Computed values

| compound | space group | case | theory | remark | result | measured |
|---|---|---|---|---|---|---|
| Ga3AlPN3 | Pm | uniaxially strained by +1.6% along [100] | HISS | - | calculated smallest direct gap 1.271 eV; energy relative to the unstrained cell 3.282 meV/atom; uniaxial stress, positive in tension 5.128 GPa | - |
| KTaO3 | Cmmm | - | RS-DDH | - | calculated smallest direct gap 4.791 eV | KTaO3 (Pm-3m): smallest direct gap 4.15 eV (295 K, spectroscopic ellipsometry) |
| Y2C3N6 | C2/m | (001) plane strained biaxially by +2.4% | DFT-HSE06 | - | calculated smallest direct gap 3.843 eV; energy relative to the unstrained cell 7.361 meV/atom; mean in-plane stress, positive in tension 3.700 GPa | - |
| SrBi2S6 | P-31m | +1% uniaxial strain along [1-100] | DFT-HSE06 | - | calculated smallest direct gap 0.839 eV; energy relative to the unstrained cell 0.267 meV/atom; uniaxial stress, positive in tension 0.327 GPa | - |
| zinc cyanamide (ZnCN2) | R-3m | -2.4% equibiaxial strain in (11-20), other strain components zero | B3LYP | - | calculated smallest direct gap 5.256 eV | - |
| Al7PAs4Sb2 | R3m | - | DFT-r2SCAN | - | calculated smallest direct gap 1.205 eV | - |
| InGa4As2Sb3 | Imm2 | (001) plane strained biaxially by +1% | DFT-r2SCAN | doubtful: the gap is so narrow that the bands may be crossed or inverted | calculated smallest direct gap 0.101 eV | - |
| AgCuMgSiTe4 | I-4 | same cell size and shape as AgCuCdSiTe4 | DFT-PBEsol | - | calculated smallest direct gap 0.591 eV | - |
| BaCaCdP2 | Cmc21 | - | DFT-HSE06 | - | calculated smallest direct gap 1.758 eV | - |
| BiSb3STe5 | Pm | uniaxially strained by +2.4% along [001] | HISS+SOC | - | calculated smallest direct gap 0.185 eV | - |
| magnesium metasilicate (MgSiO3) | Pmma | - | HSE06+D3(BJ) | - | calculated smallest direct gap 6.647 eV; hole mass (harmonic mean over directions) 1.940 m_e | MgSiO3 (enstatite, Pbca): band gap 8.8 eV (300 K, normal-incidence specular reflectance) |
| Sr6Se3TeS2 | C2/m | - | DFT-HSE06 | - | calculated smallest direct gap 2.963 eV | - |
| Hf2SnSSe5 | Cm | uniaxially strained by +3% along [010] | r2SCANh | - | calculated smallest direct gap 1.171 eV | - |
| BaVSbO6 | P312 | - | DFT-HSE06 | - | calculated smallest direct gap 3.128 eV | - |
| GeC2N4 | Pn-3m | on the lattice of SiC2N4 | DFT-HSE06 | - | calculated smallest direct gap 5.641 eV | - |
| Cs3TaS2Po2 | Fmm2 | - | revM06 | - | calculated smallest direct gap 3.856 eV | - |